Simulation summary

Q: What does WC give for HfMoN₂ in No. 12?
A: The density of states N(E) averaged over approximately EF ± 0.2 eV is 0.248 states/eV per atom.

Task: estimate the DFT (PBE) result for tetragonal PTO (+0.75% uniaxial strain parallel to [110]).
Answer: average strain perpendicular to the loading direction -0.390 %

Q: What does DFT (r2SCAN) give for W₂Mo₃ in No. 12 (+1% uniaxial strain parallel to [001])?
A: The theoretical bandgap energy is 0.0 eV.

Q: What does DFT (PBEsol) give for NaAlH₄ (sodium aluminum hydride) in No. 137 (remark: without LO-TO splitting)?
A: The highest optical phonon frequency at Γ is 1769 cm^-1.
When NaAlH4 (I41/a) is measured, the highest zone-centre phonon is 1762 cm⁻¹ (Raman).

Q: What does DFT (PBEsol) give for MnMoN₂ in No. 187 (fixed WMoN₂ cell)?
A: The density of states N(E) averaged over approximately EF ± 0.2 eV is 0.706 states/eV per atom, the average electron speed at the Fermi level is 1.662 10⁵ m/s, the spin polarization P close to the Fermi level is 27.02 % and the largest on-site spin moment is 3.314 Bohr magnetons.

Q: What does DFT (PBE) give for MgZnO2 in P3m1 (+2.4% biaxial strain in the (0001) plane)?
A: The V/N is 13 Å^3/atom.

Task: estimate the PET-OMAD-S (machine-learned potential) result for Ga₄PAs₂Sb in No. 160.
Answer: heat of formation -0.3 eV per atom

Q: What does DFT (LDA) give for anti-La2O3-type Mg₃Sb₂?
A: The shear modulus (VRH average) is 20.94 GPa, the aggregate Young's modulus Y (VRH) is 54.78 GPa, the elastic modulus C11 is 83.15 GPa, the elastic modulus C12 is 42.76 GPa, the elastic modulus C13 is 23.98 GPa and the elastic modulus C33 is 82.58 GPa.
As measured, it has a shear modulus of 15.7 GPa (resonant ultrasound spectroscopy) and a Young's modulus of 41 GPa (approximate value).

Task: estimate the MACE-MPA-0 (machine-learned potential) result for BaZrNi₈Sn₂ in No. 65 (-1.5% uniaxial strain parallel to [100]).
Answer: strain energy 1.322 meV/atom and uniaxial stress σ (positive in tension) -1.802 GPa

Q: What does DFT (PBEsol) give for MgZn₃S₄ in No. 156?
A: The heat of formation is -1.0 eV per atom.

Task: estimate the DFT (PBE) result for rock-salt TiN in Fm-3m (+2% uniaxial strain along [001]).
Answer: V/N 10 Å^3/atom
In the lab, unstrained TiN (Fm-3m) shows a volume of 9.49 Å³/atom (diffraction).

Task: estimate the DFT (r2SCAN) result for GeSi13 in Cm (remark: doubtful: it includes the strain energy of another functional's geometry).
Answer: heat of formation 0.0 eV per atom

Task: estimate the DFT (PBE) result for MoCoSi in P-62m (on the lattice of MoCoGe).
Answer: density of states N(E) averaged over approximately EF ± 0.2 eV 0.966 states/eV per atom, spin polarization P close to the Fermi level -16.00 % and largest on-site spin moment 0.787 Bohr magnetons

Q: What does WC give for MoVTe₄ in No. 187 (remark: doubtful: it includes the strain energy of another functional's geometry)?
A: The heat of formation is -0.3 eV per atom.

Task: estimate the DFT (PBEsol) result for VWSe4 in Cmmm (on the lattice of NbWSe4).
Answer: avg. NN distance rNN 2.487 Å and average V-site bond length (6 nearest neighbors) 2.499 Å

Q: What does DFT (PBEsol) give for ScGaO₃ in No. 221?
A: The lowest ω_opt(Γ) (< 0 if imaginary) is -298.1 cm^-1, the average high-frequency dielectric constant is 7.134, the mean long-wavelength refractive index is 2.671 and the birefringence n∥ − n⊥ relative to the optic axis is 0.000.

Q: What does PET-OMat-S (machine-learned potential) give for TaMnAl10 in P312 (remark: without LO-TO splitting)?
A: The highest optical phonon frequency at Γ is 393 cm^-1.

Q: What does PBE+D3(BJ) give for Ga₂AlB₃P₆ in No. 38?
A: The electron effective mass is 0.22 m0.

Q: What does MACE-MPA-0 (machine-learned potential) give for FeCo₉ in No. 187 (at 1.5 gigapascals)?
A: The V/N is 11 Å^3/atom.

Q: What does DFT (LDA) give for Si2GeC in P-4m2 (+1.6% uniaxial strain along [110])?
A: The density of states N(E) averaged over approximately EF ± 0.2 eV is 0.203 states/eV per atom, the average electron speed at the Fermi level is 4.950 10⁵ m/s, the strain energy is 1.660 meV/atom and the uniaxial stress σ (positive in tension) is 2.349 GPa.

Q: What does DFT (PBEsol) give for Ti₄C₃N in No. 221?
A: The cell parameter a is 4.269 Å, the calculated density is 5.155 g/cm3 and the avg. NN distance rNN is 2.134 Å.

Q: What does DFT (PBEsol) give for LiAu₂ in No. 191 (remark: without LO-TO splitting)?
A: The highest optical phonon frequency at Γ is 210 cm^-1.

Q: What does PET-MAD-S 1.6 (machine-learned potential) give for Hf2Ti2Si3Ge in Pm?
A: The shear modulus (VRH average) is 87.35 GPa and the aggregate Young's modulus Y (VRH) is 215.5 GPa.

Q: What does CHGNet 0.3.0 (machine-learned potential) give for NbMoO₅ in No. 38 (under biaxial strain of -2.25% in the (001) plane)?
A: The V/N is 14 Å^3/atom.

Q: What does RPBE give for Si₃GeN₄SeO in No. 1 (P1 site ordering, fraction of unlike pairs = 54%) (remark: doubtful: it includes the strain energy of another functional's geometry)?
A: The energy relative to the P1 ordering with 46% unlike pairs is 54.52 meV/atom.

Task: estimate the DFT (r2SCAN) result for cubic potassium hexabromostannate.
Answer: heat of formation -1.5 eV per atom
As measured, K2SnBr6 (phase not stated) has a formation enthalpy of -1218 kJ/mol (298 K).

Task: estimate the DFT (PBE) result for SnSi4C5 in R3m (at 9 GPa) (remark: without LO-TO splitting).
Answer: highest optical phonon frequency at Γ 954 cm^-1

Q: What does hybrid DFT (HSE06) give for Nb₂AsP in No. 9?
A: The theoretical bandgap energy is 0.0 eV.

Task: estimate the RPBE result for a sheet of GeSe (+1.5% biaxial strain in its plane).
Answer: E_vac − E_VBM 4.3 eV

Task: estimate the DFT (PBEsol) result for AlGa3N4 in P-43m.
Answer: εs 10

Task: estimate the PET-OMAD-S (machine-learned potential) result for WMoO₆ in No. 4 (-1.5% uniaxial strain parallel to [010]).
Answer: V/N 14 Å^3/atom

Q: What does DFT (PBE) give for Ga₂Al₃BN₆ in No. 156?
A: The calculated density is 4.245 g/cm3, the avg. NN distance rNN is 1.830 Å, the cell parameter a is 3.078 Å, the lattice parameter c is 15.03 Å and the average Ga-site bond length (4 nearest neighbors) is 1.932 Å.